How well do first-principles methods describe C4H8CdO6 (P21/c)?

### Volume
| source | value | notes |
|---|---|---|
| r²SCAN+rVV10 | 8.77 Å³/atom | calculated |
| measured | 9.97 Å³/atom | 293 K, diffraction |